Computed values

Crystal & Symmetry & measured & Theory & Result \\
\hline
LaCuO$_{3}$ & R-3c & - & r²SCAN & theoretical lowest direct bandgap 0.90 eV; theoretical band-gap energy (incl. SOC) 0.45 eV \\
Na$_{3}$GaO(O$_{2}$)$_{2}$ & P-1 & - & HSE06 & theoretical lowest direct bandgap 4.62 eV; theoretical band-gap energy (incl. SOC) 4.43 eV \\
Cs2Zn2HfSeS4 & C2/c & - & HSE06 & theoretical lowest direct bandgap 1.46 eV; theoretical band-gap energy (incl. SOC) 1.44 eV \\
ordered Mg$_{0.5}$Cd$_{0.25}$Zn$_{0.25}$Te & I-4 & - & HSE06 & theoretical lowest direct bandgap 2.53 eV; theoretical band-gap energy (incl. SOC) 2.23 eV \\
NaLuO$_{2}$ & R-3m & - & r2SCAN+rVV10 & theoretical lowest direct bandgap 4.47 eV \\
BaPbO$_{2}$ & C2/c & - & HSE06 & theoretical lowest direct bandgap 2.57 eV \\
Cs$_{2}$Rb$_{6}$K$_{6}$Si$_{4}$Te$_{3}$F$_{24}$ & I-4m2 & - & HSE06 & theoretical lowest direct bandgap 3.07 eV; theoretical band-gap energy (incl. SOC) 2.83 eV \\
PbScAlS$_{4}$ & P2$_{1}$ & - & HSE06 & theoretical lowest direct bandgap 3.26 eV; theoretical band-gap energy (incl. SOC) 2.60 eV \\
MnHf(BO$_{3}$)$_{2}$ & R-3 & - & r2SCAN+U & theoretical lowest direct bandgap 4.36 eV \\
Cu$_{2}$BeSiS$_{4}$ & I-42m & - & HSE06 & theoretical lowest direct bandgap 2.84 eV \\
RbY$_{3}$HfZrO$_{9}$ & P2$_{1}$/m & - & PBEsol & theoretical lowest direct bandgap 3.62 eV \\
Zn$_{3}$Al$_{4}$O$_{9}$ & R3m & - & HSE06 & theoretical lowest direct bandgap 4.00 eV; crystallographic density D$_{x}$ 4.66 g/cm^3; E$_{hull}$ (compound itself excluded from the hull) 157 meV per atom \\
Tl$_{3}$TaS$_{4}$ & I-43m & band gap 2.6 eV, band gap 2.7 eV (optical absorption edge) & HSE06 & theoretical lowest direct bandgap 3.37 eV; theoretical band-gap energy (incl. SOC) 2.74 eV \\
CuAlGeSiP$_{4}$ & Pc & - & HSE06 & theoretical lowest direct bandgap 1.19 eV; theoretical band-gap energy (incl. SOC) 0.98 eV \\
Li$_{14}$MnO$_{8}$H & Cm & - & HSE06 & theoretical lowest direct bandgap 3.72 eV \\
cadmium metaarsenate (CdAs$_{2}$O$_{6}$) & P-31m & - & HSE06 & theoretical lowest direct bandgap 4.76 eV; theoretical band-gap energy (incl. SOC) 4.31 eV; crystallographic density D$_{x}$ 5.97 g/cm^3; E$_{hull}$ (compound itself excluded from the hull) -59 meV per atom \\